{"compound": "erbium", "space_group": "P63/mmc", "method": "AM05", "remark": "4f moments left out", "magnetic moment [μB/atom]": 0.00, "observed": "saturation moment per atom = 9 μB"}
{"compound": "LuFe2O4", "space_group": "R-3m", "method": "B3LYP", "remark": "in its own antiferromagnetic order", "magnetic moment [μB/atom]": 0.00, "observed": "saturation moment per atom = 0.4143 μB (charge-ordered layered rhombohedral-derived, magnetisation)"}
{"compound": "HgCr2S4", "space_group": "Fd-3m", "method": "revTPSS", "magnetic moment [μB/atom]": 0.86, "observed": "saturation moment per atom = 0.757 μB (spinel, 4 K)"}
{"compound": "hcp gadolinium", "method": "rev-vdW-DF2", "remark": "in its own antiferromagnetic order", "magnetic moment [μB/atom]": 0.00, "observed": "saturation moment per atom = 7.63 μB (hcp)"}
{"compound": "CeCo3B2", "space_group": "P6/mmm", "method": "r2SCAN0", "magnetic moment [μB/atom]": 0.02}
{"compound": "L12 Zr3Al", "method": "r2SCAN+rVV10", "magnetic moment [μB/atom]": 0.00}
{"compound": "Li2EuGeS4", "space_group": "I-42m", "method": "B3LYP", "remark": "in its own antiferromagnetic order", "magnetic moment [μB/atom]": 0.00}
{"compound": "hexagonal Sc3In", "space_group": "P63/mmc", "method": "r2SCAN+D3", "magnetic moment [μB/atom]": 0.47, "observed": "saturation moment per atom = 0.03 μB"}
{"compound": "perovskite rubidium cobalt fluoride", "method": "rVV10", "remark": "in its own antiferromagnetic order", "magnetic moment [μB/atom]": 0.00}
{"compound": "cubic potassium cobalt fluoride", "method": "vdW-DF3-opt2", "remark": "in its own antiferromagnetic order", "magnetic moment [μB/atom]": 0.00}
{"compound": "CdI2-type iron(II) iodide", "method": "HSE06", "remark": "in its own antiferromagnetic order", "magnetic moment [μB/atom]": 0.00}
{"compound": "spinel LiTi2O4", "method": "r2SCAN", "magnetic moment [μB/atom]": 0.08}
{"compound": "Sc5Sn3", "space_group": "P63/mcm", "method": "revPBE+D3", "magnetic moment [μB/atom]": 0.00}
{"compound": "Mn3B4", "space_group": "Immm", "method": "optB86b-vdW", "magnetic moment [μB/atom]": 0.30}
{"compound": "Ba2NiWO6", "space_group": "Fm-3m", "method": "r2SCAN+D4", "remark": "in its own antiferromagnetic order", "magnetic moment [μB/atom]": 0.00}
{"compound": "beta-manganese sulfide", "space_group": "F-43m", "method": "HSE06+D3", "remark": "in its own antiferromagnetic order", "magnetic moment [μB/atom]": 0.00}
{"compound": "europium(III) tungstate", "space_group": "C2/c", "method": "PBEsol", "magnetic moment [μB/atom]": 0.71}
{"compound": "MoI2", "space_group": "Cmce", "method": "r2SCAN", "magnetic moment [μB/atom]": 0.00}
{"compound": "fluorite europium(II) fluoride", "method": "optB86b-vdW", "magnetic moment [μB/atom]": 2.33}
{"compound": "LaTi2Al20", "space_group": "Fd-3m", "method": "revTPSS", "magnetic moment [μB/atom]": 0.00}
{"compound": "ThMn12-type titanium beryllide", "method": "vdW-DF2", "magnetic moment [μB/atom]": 0.00}
{"compound": "covellite copper(II) sulfide", "space_group": "P63/mmc", "method": "rev-vdW-DF2", "magnetic moment [μB/atom]": 0.00}
{"compound": "L12 CrPt3", "method": "OFR2", "magnetic moment [μB/atom]": 0.69, "observed": "net moment = 0.63 μB/atom (from the magnetisation, on an annealed alloy)"}
{"compound": "CeNi2Al3", "space_group": "P6/mmm", "method": "revPBE+D3", "magnetic moment [μB/atom]": 0.00}